Simulation summary

## CsInO2 [I-42d]
DFT (r2SCAN) results
remark: without LO-TO splitting
top zone-centre optical mode: 686 cm⁻¹

## Zn<sub>2</sub>MoO<sub>4</sub>F<sub>2</sub> [C2, monoclinic]
r²SCAN+rVV10 results
remark: without LO-TO splitting
top zone-centre optical mode: 876 cm⁻¹

## Sr<sub>3</sub>Ru(CN)<sub>4</sub> [P1, triclinic]
r²SCAN+rVV10 results
remark: without LO-TO splitting
top zone-centre optical mode: 1887 cm⁻¹

## galena (PbS) [Fm-3m]
DFT (r2SCAN) results
remark: without LO-TO splitting
top zone-centre optical mode: 41 cm⁻¹
measured: highest zone-centre phonon = 65.04 cm⁻¹ (300 K, zone-centre TO phonon)

## OsSbP [Pmn21]
r²SCAN+rVV10 results
remark: without LO-TO splitting
top zone-centre optical mode: 455 cm⁻¹

## LiF (lithium fluoride) [R3m, rhombohedral]
DFT (r2SCAN) results
remark: without LO-TO splitting
top zone-centre optical mode: 643 cm⁻¹
measured: LiF (Fm-3m): highest zone-centre phonon = 305.2 cm⁻¹

## KLiSO<sub>4</sub> (lithium potassium sulphate) [P6<sub>3</sub>, hexagonal]
DFT (r2SCAN) results
remark: without LO-TO splitting
top zone-centre optical mode: 1199 cm⁻¹

## potassium copper beryllium chloride (KCuBeCl<sub>4</sub>) [I-4, tetragonal]
DFT (r2SCAN) results
remark: without LO-TO splitting
top zone-centre optical mode: 521 cm⁻¹

## chalcopyrite MgSiAs2 [I-42d]
r²SCAN+rVV10 results
remark: without LO-TO splitting
top zone-centre optical mode: 396 cm⁻¹

## calcium lead fluoride (Ca<sub>2</sub>PbF<sub>6</sub>) [Immm, orthorhombic]
hybrid DFT (HSE06) results
remark: without LO-TO splitting
top zone-centre optical mode: 361 cm⁻¹

## ordered Na<sub>0.5</sub>Li<sub>0.5</sub>Br [Pmn2<sub>1</sub>, orthorhombic]
DFT (r2SCAN) results
remark: without LO-TO splitting
top zone-centre optical mode: 309 cm⁻¹

## magnesium copper antimonide (MgCuSb) [F-43m, cubic]
r²SCAN+rVV10 results
remark: without LO-TO splitting
top zone-centre optical mode: 246 cm⁻¹

## Rb<sub>2</sub>SiO<sub>3</sub> (rubidium metasilicate) [Cmcm, orthorhombic]
DFT (r2SCAN) results
remark: without LO-TO splitting
top zone-centre optical mode: 1017 cm⁻¹

## MgPd(SO<sub>4</sub>)<sub>2</sub> [P2<sub>1</sub>/c, monoclinic]
DFT (r2SCAN) results
remark: without LO-TO splitting
top zone-centre optical mode: 1306 cm⁻¹

## lithium niobium telluride (LiNbTe<sub>2</sub>) [P6<sub>3</sub>/mmc, hexagonal]
DFT (r2SCAN) results
remark: without LO-TO splitting
top zone-centre optical mode: 333 cm⁻¹

## LiB3O5 [I-42d]
r²SCAN+rVV10 results
remark: without LO-TO splitting
top zone-centre optical mode: 1501 cm⁻¹